Computed values

A (010) slab of monoclinic Pt2GeSi (P21/m) (7.4 Å thick) was studied in LDA, where its work function equals 4.98 eV. A slab cut parallel to the (11-20) plane of ThHg2 (thickness ≈ 7 Å, Zn substituted for the outermost Hg) was studied in r2SCAN+SOC, where its work function equals 3.71 eV. Within PBE, a (11-20) slab of rhombohedral RuIr (R-3m) (5.4 Å thick) is found to have a work function of 4.82 eV. Experiment gives Pt2Si (I4/mmm) a work function of 5.6 eV (approximate mid-value of reported values). Within r2SCAN+rVV10, a (10-10) slab of hexagonal diplatinum silicide (11.2 Å thick) is found to have a work function of 5.23 eV. Within PBE+D3(BJ), a sheet of TiSnS2Se2 (Pm) (1 layer) (remark: doubtful) is found to have a work function of 5.81 eV. Within PBEsol, a (11-20) slab of rhombohedral MgCdSe2 (R-3m) (5.9 Å thick) is found to have a work function of 4.61 eV. In experiments on MoN (phase not stated), the work function is 5.33 eV (capacitor top electrode material). Within LDA, a (11-20) slab of hexagonal molybdenum mononitride (MoN) (P63/mmc) (7.1 Å thick) is found to have a work function of 4.33 eV. Within PBEsol, the (001) surface of rock-salt LaSe (Fm-3m) (15.3 Å film) is found to have a work function of 2.62 eV. Measurements on WTe2 (Pmn21) find a work function of 4.9 eV ((001) face, laser ARPES). An atomically thin sheet of Td-tungsten telluride (N = 2 layers) was studied in r2SCAN+D3(BJ), where its work function equals 4.62 eV. Within PBE, a lead-on-bismuth substitution (Pb_Bi) in a sheet of BiSbSTe2 (on 1 of 4 sublattice sites) is found to have a work function of 5.27 eV. Within PBEsol, a (11-20) slab of rhombohedral dibarium nitride (Ba2N) (R-3m) (5.9 Å thick) is found to have a work function of 2.15 eV. Within rSCAN, a (11-20) slab of hexagonal HfSe (P-6m2) (5.2 Å thick) is found to have a work function of 3.66 eV. A (110) slab of B2 AgSc (7.2 Å thick) was studied in WC, where its work function equals 3.07 eV. Within AM05, the (110) surface of SrCa (P4/mmm) (8.6 Å film) is found to have a work function of 2.48 eV. Within PBEsol, a (001) slab of orthorhombic LaMnSi2 (Cmcm) (4.0 Å thick) is found to have a work function of 3.58 eV. An atomically thin sheet of trigonal SnSTe (P3m1) (N = 5 layers) was studied in LDA (remark: doubtful), where its work function equals 5.72 eV.